DFT results

r2SCAN+D3(BJ) predicts that triclinic C17H22O5S (space group P1) (at a pressure of 3 GPa) has a volume per atom of 7.6 A^3/atom. Measurements on C17H22O5S (P1) at ambient pressure find a volume of 9.11 Å³/atom (100 K, diffraction).